At the vdW-DF-C09 level, RbIrSbO6 (space group P312) (+5.4% shear strain between [11-20] and [0001]) shows a theoretical bandgap energy of 0.00 eV.
At the LDA level, MgPSe3 (space group R-3) shows a theoretical bandgap energy of 1.95 eV.
According to DD-r2SCANH, LuAlB2O6 (space group No. 148) (ε_biax = +2.4% in the (0001) plane) has a theoretical bandgap energy of 9.14 eV.
According to r2SCANh, Ba2Tl2O5 (space group No. 46) has a theoretical bandgap energy of 0.00 eV.
At the DD-PBE0 level, K2Ge2Br4ICl (space group No. 6) shows a theoretical bandgap energy of 4.16 eV.
When unstrained AgSbS2 (miargyrite, monoclinic, Cc) is measured, the band gap is 1.72 eV (powder, diffuse reflectance spectroscopy). According to HSE, AgSbS2 (space group Pnma) (-0.5% biaxial strain in the (010) plane) has a theoretical bandgap energy of 1.96 eV.
At the BLYP level, Zr2MoSb (space group No. 123) shows a theoretical bandgap energy of 0.00 eV.
According to HSE, Ba4CuAgSi6 (space group Fmm2) has a theoretical bandgap energy of 0.00 eV.
At the HSE level, Hf3Pt (space group No. 223) (at the lattice parameters of Ti3Pt) shows a theoretical bandgap energy of 0.00 eV.
At the HSE level, K2TlAs (space group No. 38) shows a theoretical bandgap energy of 0.38 eV.
At the HSE level, Ti2W3O12 (space group No. 60) (at the lattice parameters of In2W3O12) shows a theoretical bandgap energy of 1.90 eV.
At the r²SCAN level, TlF (space group Pbcm) shows a theoretical bandgap energy of 3.08 eV.